First-principles data

[MACE-MPA-0 (machine-learned potential)] orthorhombic AlHf₃N (110) surface (space group #63), film 12.6 angstroms in thickness: surface energy per unit area = 2.04 J/m^2
[r²SCAN] FeMgF₄, (100)-oriented slab, t_film ≈ 10 Å, surface ∥ parent {110}_tet, H replacing the outermost F: electron affinity = 4.63 eV
[PBE] Mg2CdZnO4 (space group R-3m) (remark: doubtful): direction-averaged hole mass mh (harmonic mean) = 1.089 mₑ
[PBE+D3] hexagonal indium (101̄0) surface (space group #194), film 14.5 angstroms in thickness: work function Φ = 3.80 eV [observed: In (I4/mmm): work function 4.2 eV]
[PET-OMat-S (machine-learned potential)] tetragonal MoGeSi (100) surface (space group #107), film 4.9 angstroms in thickness: surface energy per unit area = 1.99 J/m^2
[PBE+D3(BJ)] wurtzite-derived zinc silicon nitride, Ge replacing Si (GeSi), 1/8 substitution: calculated widest gap in the density of states around EF = 3.155 eV, calculated E_gap (HOMO-LUMO) = 3.155 eV
[r²SCAN] 6R-calcium disilicide, Al replacing Si (AlSi) (site 1 of 2), 1/16 substitution: density of states N(E) averaged over approximately EF ± 0.4 eV = 0.157 states/eV per atom
[PET-OMat-S (machine-learned potential)] tetragonal PdIrGe (space group #129), Au replacing Pd (AuPd), 1/8 substitution: substitutional energy = 0.48 eV
[PBEsol] orthorhombic SnSeS (110) surface (space group #74), film 10.6 angstroms in thickness: electron affinity = 5.31 eV
[r2SCAN+D4] monoclinic Sr₂CN₂Cl₂ (010) surface (space group #12), film 6.3 angstroms in thickness: valence band maximum below the vacuum level = 4.75 eV
[PBE] orthorhombic RuGeS (100) surface (space group #31), film 7.4 angstroms in thickness: nearest-neighbor distance averaged over all atoms = 2.343 Å, separation of the film's two opposite outermost atomic planes = 6.332 Å, closest atom–atom distance = 2.249 Å
[PET-OMAD-S (machine-learned potential)] zinc blende copper(I) bromide (110) surface, film 15.8 angstroms in thickness: surface energy per unit area = -0.03 J/m^2
[PBEsol] monoclinic GaAl₃In₂As₆ (space group #5): density ρ = 4.694 g/cc, nearest-neighbor distance averaged over all atoms = 2.490 Å, lattice constant a = 5.802 Å, b lattice parameter = 17.44 Å, unit-cell parameter c = 5.802 Å, angle between the a and c axes of the conventional cell = 90.05 degrees
[PET-MAD-S 1.6+D3(BJ) (machine-learned potential)] orthorhombic PdNa₂As₂ (100) surface (space group #63), film 9.0 angstroms in thickness: surface energy per unit area = 0.63 J/m^2
[revPBE] Ga3AlN3As (space group P3m1): density of states N(E) averaged over approximately EF ± 0.4 eV = 0.138 states/eV per atom
[PBEsol] CuAl, (100)-oriented slab, roughly 9 Å in thickness, outermost Al sites occupied by Ti: nearest-neighbor distance averaged over all atoms = 2.467 Å, height difference Δz between the highest and lowest atoms = 7.443 Å, substituent–host nearest-neighbor distance in the film = 2.509 Å
[LDA] AuScSSe (space group P3m1), sheet, 1 layer (remark: doubtful): valence band maximum below the vacuum level = 5.36 eV
[optB88-vdW] β-indium monoselenide: calculated widest gap in the density of states around EF = 0.342 eV, calculated E_gap (HOMO-LUMO) = 0.342 eV [observed: band gap 1.34 eV (as the energy of the lowest free exciton, at 17 K, by optical absorption, on a single crystal)]
[HSE06@PBE] NbSeSBr2 (space group C2/m), sheet, 1 layer: calculated E_gap = 2.03 eV
[rigid-ion Morse (force field)] Sc2O3 (space group P-3m1), (0001) surface, 5.6 Å film: surface energy per unit area = 0.53 J/m^2
[SevenNet-0 (machine-learned potential)] Ge4Si (space group C2/m): V/N = 22.8 Å³/atom
[HSE06@PBE] BiF3 (space group Pnma): calculated E_gap = 6.58 eV
[r²SCAN] monoclinic Al₄GeO₈ (space group #12), neutral Al self-interstitial (Alᵢ), 26-atom host supercell: maximum host-atom displacement = 1.917 Å
[HSE06@PBE] α-tin selenide (space group #62): calculated Eg (direct) = 1.117 eV [observed: smallest direct gap 1.05 eV (orthorhombic layered Pmcn, 300 K, polarised white-light reflection/transmission)]
[RPBE] Al2PAs (space group R3m), (11-20) surface, 7.9 Å film: electron affinity = 4.22 eV
[SevenNet-l3i5+D3(BJ) (machine-learned potential)] baddeleyite (zirconia): V/N = 12.0 Å³/atom [observed: volume 11.73 Å³/atom (298 K, diffraction)]
[PBE+D3(BJ)] rhombohedral ScSbSe₂Te (space group #160), ultrathin sheet, 2 monolayers (remark: doubtful): electron affinity = 3.79 eV
[rev-vdW-DF2] chalcopyrite lithium indium telluride (110) surface, film 6.9 angstroms in thickness: valence band maximum below the vacuum level = 5.62 eV
[PBE] monoclinic ZnPd₄Mn (010) surface (space group #11), film 4.1 angstroms in thickness (remark: not the ground state): density of states N(E) averaged over approximately EF ± 0.2 eV = 0.444 states/eV per atom, maximum local spin moment = 4.069 μB
[LDA] rhombohedral AlInCdO₄ (space group #160), neutral In monovacancy (VIn), 28-atom host supercell: total spin magnetic moment of the cell = 2.999 μB, maximum local spin moment = 0.357 μB
[HSE06@PBE] monoclinic zinc metastannate (001) surface (space group #12), film 17.4 angstroms in thickness: valence band maximum below the vacuum level = 9.10 eV
[PBE] monoclinic yttrium niobate (001) surface (space group #13), film 10.5 angstroms in thickness: valence band maximum below the vacuum level = 7.30 eV